DFT results

Measurements on RuSi (P213) find a band gap of 0.26 eV (electrical transport). We ran PBEsol+DMFT on CsCl-type ruthenium monosilicide and found that its theoretical band-gap energy is 0.00 eV. When triclinic PtGe3S4Se2Te2 [P1, no. 1] is calculated with PET-OMat-S+D3(BJ) (machine-learned potential), the Hill shear modulus is 12.54 GPa, the VRH Young's modulus is 33.10 GPa and the Poisson's ratio from the Hill-averaged bulk and shear moduli is 0.319. When As2SSe2 [R-3m] is calculated with r2SCAN, the CBM effective mass is 0.15 m_0. When tetragonal Hf3Cu2Zn [P4/mmm, no. 123] is calculated with PBEsol, the heat of formation is -0.13 eV/atom.